First-principles data

PBE run on GaAlNAs (R3m) finished: a-axis length = 3.546 angstrom, c = 18.26 angstrom
PBE run on MoN (P63/mmc), neutral vacant Mo site (site 1 of 2), 32-atom supercell finished: near-Fermi-level density of states (DOS, window half-width ≈ 0.4 eV) = 0.410 states/eV per atom
PBE run on TiIrSi2 (P21/m), (100) surface, 9.2 Å film (remark: doubtful: it includes the strain energy of another functional's geometry) finished: γ_surf = 1.0 J m⁻²
SevenNet-0 (machine-learned potential) run on C11b WSi2(001), d_slab = 11.7 Å finished: γ_surf = 1.1 J m⁻²
LDA run on monoclinic NaOH (P21/m), O-site N, site fraction 1/8 finished: net magnetic moment of the simulation cell (spin only) = 1 Bohr magnetons, maximum local spin moment = 0.558 Bohr magnetons
PBEsol run on fluorite-type CoSi2(111), d_slab = 15.5 Å (remark: doubtful: it includes the strain energy of another functional's geometry) finished: γ_surf = 1.7 J m⁻²
PBEsol run on Ti3CN2(010) (Immm), d_slab = 4.2 Å finished: mean distance to the closest neighbouring atom = 2.048 angstrom, distance between the top and bottom atomic planes of the slab = 2.251 angstrom, minimum atomic pair distance r_min = 2.037 angstrom
PBE run on BeZnO2 (I-42d) finished: atomic volume = 9 Å3/atom
LDA run on Mg2Hf2ZrTiO10 (Cm) (remark: doubtful: it includes the strain energy of another functional's geometry) finished: ΔHf = -3.5 eV/atom
PBEsol run on TiNbO4(100) (I-4m2), d_slab = 5.9 Å finished: mean distance to the closest neighbouring atom = 1.899 angstrom, distance between the top and bottom atomic planes of the slab = 4.770 angstrom, minimum atomic pair distance r_min = 1.799 angstrom
LDA run on YScAlN3 (C2/m), (100) surface, 14.4 Å film finished: ionization potential = 3.6 eV
revPBE run on sillimanite (Al2SiO5) (Pnma), neutral Al vacancy (4-fold site), 32-atom cell finished: computed largest spacing between adjacent energy levels near the Fermi level = 4.545 eV, computed E_gap (HOMO-LUMO) = 0.324 eV; vs measured: undoped Al2SiO5 (Pnma): band gap 9.1 eV (single crystal, XPS valence edge plus core-level electron energy loss onset)
CHGNet 0.3.0 (machine-learned potential) run on WMo2(010) (Fmmm), d_slab = 4.4 Å finished: γ_surf = 2.0 J m⁻²
LDA run on WGe2(110) (I4/mmm), d_slab = 7.0 Å finished: electron work function = 4.7 eV
PBEsol+U run on Ni2ZnO4 (I41/a) finished: net magnetic moment μ = 0.3 μ_B/atom
optB86b-vdW run on MgZnO2(010) (Pmc21), d_slab = 16.8 Å finished: ionization potential = 5.3 eV